DFT results

1. AlGaN2 [P4/mmm], on the lattice of ScGaN2: PBE (remark: doubtful: the gap is so narrow that the bands may be crossed or inverted) theoretical smallest direct gap 0.850 eV
2. stannite Cu2ZnGeTe4: r2SCAN bulk modulus 54 GPa
3. Pb3Nb2O8 [C2, No. 5]: r2SCAN theoretical smallest direct gap 3.896 eV
4. cubic perovskite SrNbO3: PBEsol cell volume per atom 13.0 Å³/atom; vs experimental value: SrNbO3 (Pnma): volume 13.07 Å³/atom (diffraction)
5. MgZn2O3 [P3m1]: rigid-ion Morse (force field) min. optical phonon freq. at Γ (imag. as negative) 57.53 1/cm
6. AgNiAsCl [R3m, No. 160], biaxial ε∥ = +0.75%, (0001) plane: PBEsol N(E) within ~0.2 eV of EF 0.673 states/eV per atom, average Fermi velocity 2.761 10⁵ m/s, strain-induced change in total energy 0.468 meV per atom, mean in-plane stress σ∥ (positive = tensile) 0.660 GPa
7. Ba2MgTe3 [P-6, No. 174]: PBE enthalpy of formation -1.13 eV per atom
8. Pb2MgSSe2 [Immm, No. 71], biaxial ε∥ = +1%, (010) plane: PBEsol cell volume per atom 25.5 Å³/atom
9. FeCo5Pt6 [Cmmm, No. 65]: PBE theoretical energy band gap 0.00 eV
10. NaBiSSe [I41md]: PET-OMAD-S+D3(BJ) (machine-learned potential) min. optical phonon freq. at Γ (imag. as negative) -55.67 1/cm
11. SmPtSi3 [I4mm]: PBE cell volume per atom 18.0 Å³/atom
12. NbNi4 [I4/m]: PBEsol bulk modulus 230 GPa
13. orthorhombic GeSe: rev-vdW-DF2 enthalpy of formation -0.25 eV per atom; vs experimental value: formation enthalpy -50.3 kJ/mol, or -0.261 eV/atom (298.15 K, fluorine combustion calorimetry)
14. Hg3SSeTe [P3m1, No. 156], biaxial ε∥ = +0.8%, (0001) plane: PBE strain along the (0001) plane normal -0.605 %
15. HfWNbN3 [Imm2, No. 44]: SCAN (remark: doubtful: it includes the strain energy of another functional's geometry) enthalpy of formation -0.92 eV per atom
16. Mg3ZnO4 [Cmmm, No. 65], -2.4% axial strain along [010] at fixed cross-section: WC (remark: doubtful) directionally averaged hole effective mass (harmonic mean) 1.323 m_0
17. ScAlO3 [R3, No. 146]: SevenNet-0 (machine-learned potential) single-crystal elastic constant C44 65.59 GPa, Poisson's ratio (Hill) 0.271, longitudinal sound velocity vl (polycrystalline) 8.719 km/s, polycrystalline shear wave velocity 4.884 km/s, θD from elastic constants 736.3 K; vs experimental value: ScAlO3 (Pnma): longitudinal speed of sound 9.25 km/s (polycrystal, bulk density 4.15 g/cm3); ScAlO3 (perovskite, Pnma): transverse speed of sound 5.72 km/s (isotropic aggregate)
18. wurtzite SiC, -0.5% [0001] uniaxial strain: PET-OMAD-S (machine-learned potential) min. optical phonon freq. at Γ (imag. as negative) 256.0 1/cm
19. CdIn [P-6m2, No. 187]: LDA N(E) within ~0.2 eV of EF 0.408 states/eV per atom, single-crystal elastic constant C11 60.50 GPa, single-crystal elastic constant C12 54.33 GPa, single-crystal elastic constant C13 45.16 GPa, single-crystal elastic constant C33 66.90 GPa, single-crystal elastic constant C44 -3.23 GPa
20. CuO4I [I-42m, No. 121]: PBEsol+D3(BJ) theoretical energy band gap 0.00 eV
21. RbCaInP2 [P-4m2, No. 115]: MACE-MPA-0 (machine-learned potential) (remark: without LO-TO splitting) highest Γ-point phonon frequency 271 1/cm
22. SnZnSe2 [R-3m]: PBEsol N(E) within ~0.2 eV of EF 0.159 states/eV per atom, average Fermi velocity 6.172 10⁵ m/s
23. cubic BaTiO3, (001)-plane biaxial strain: -2.4%, cell clamped out of plane: PBEsol theoretical energy band gap 1.82 eV; vs experimental value: unstrained BaTiO3 (Pm-3m): band gap 3.41 eV (thermal gap from high-temperature equilibrium conductivity (above 600 C), conductivity minimum vs PO2)
24. HgZnSe2 [P3m1]: PET-OMAD-S (machine-learned potential) single-crystal elastic constant C44 17.67 GPa, Poisson's ratio (Hill) 0.345, longitudinal sound velocity vl (polycrystalline) 3.410 km/s, polycrystalline shear wave velocity 1.661 km/s, θD from elastic constants 188.9 K